Computed values

optPBE-vdW gives Cd substituting for In (site 1 of 3) in In3NAsSb (Imm2) (1 in 15) an average DOS within approximately ±0.4 eV of the Fermi level of 0.169 states/eV per atom.
DFT (PBEsol) predicts that orthorhombic La₃Pd₂Au₃ (Cmcm) (remark: without LO-TO splitting) has a maximum zone-center phonon frequency (no LO-TO splitting) of 155 cm-1.
r2SCAN meta-GGA gives ScVSb (Pnma) a heat of formation of -0.6 eV/atom.
HSE06 hybrid DFT predicts that a neutral As-on-P antisite (As_P) (next to 3 Al and 1 In) in monoclinic In₅Al₃P₃As₅ (Pm) (32-atom simulation cell) has a mean outward displacement of first-shell atoms from the defect site of 0.054 angstrom and a maximum host-atom displacement of 0.072 angstrom.
MACE-MPA-0 (machine-learned potential) predicts that a neutral Sb vacancy in Zr5Sb3S (P-31m) (54-atom cell, from the pure elements) has an energy of formation of 2.9 eV.
HSE06 hybrid DFT predicts that a neutral vacancy on the Se sublattice (V_Se) (site 4 of 4) in monoclinic MgPbSn₄Se₆ (P2/m) (24 atoms per supercell, pure elements as reference) (remark: doubtful: it includes the strain energy of another functional's geometry) has an energy of formation of 2.0 eV.
HSE06 hybrid DFT gives tetragonal Ti₂V₂Mn (I4/mmm) a calculated electronic band gap of 0.0 eV.
DFT (PBEsol) gives YMn2Si2 (I4/mmm) an average DOS within approximately ±0.4 eV of the Fermi level of 0.615 states/eV per atom, a spin polarization around the Fermi energy of -6.31 % and a maximum local spin moment of 1.761 μB. As measured, YMn2Si2 (I4/mmm) has an ordered moment of 2.4 μB (for Mn, 80 K, neutron powder diffraction).
PBEsol+DMFT gives a neutral Mn-on-Ni antisite (Mn_Ni) in rhombohedral Ca₃MnNiO₆ (R3̄c) (44-atom simulation cell) (remark: not the ground state) a largest paramagnetic-state d-shell local moment at long times of 4.766 μB and a largest instantaneous d-shell magnetic moment of 4.789 μB.
r2SCAN meta-GGA gives a substitutional Bi impurity at the Mo site (Bi_Mo) (next to 6 Se) in a sheet of NbMo₂Se₄Te₂ (on 1 of 6 sublattice sites) a workfunction of 5.4 eV.
r2SCAN meta-GGA gives cubic CoSn (Pm3̄m) an average DOS within approximately ±0.4 eV of the Fermi level of 0.456 states/eV per atom, a spin polarization around the Fermi energy of -16.52 % and a maximum local spin moment of 1.062 μB.
r2SCAN meta-GGA predicts that the (110) surface of TaV2Mn3 (P4/mmm) (8.2 Å film) (remark: doubtful) has a surface formation energy of 2.3 J/m².
optB88-vdW gives a substitutional La impurity at the Hf site (La_Hf) (site 4 of 4) in trigonal Hf₄TaSe₅Te₅ (P3m1) (on 1 of 12 sublattice sites) an average DOS within approximately ±0.4 eV of the Fermi level of 0.310 states/eV per atom.
HSE06 hybrid DFT gives Pd substituting for Ir (site 3 of 4) in V2IrCoGe2 (Pm) (1 in 8) (remark: doubtful: it includes the strain energy of another functional's geometry) a substitutional energy of 1.7 eV.
DFT (PBEsol) gives Ir substituting for Nb in InNbO4 (P2/c) (1 in 4) a net spin magnetization integrated over the cell of 2 μB and a maximum local spin moment of 0.853 μB.
DFT (PBEsol) gives the rhombohedral Li₃CuCl₄ (112̄0) surface (R3m) (5.7 Å thick) an ionization potential of 5.2 eV.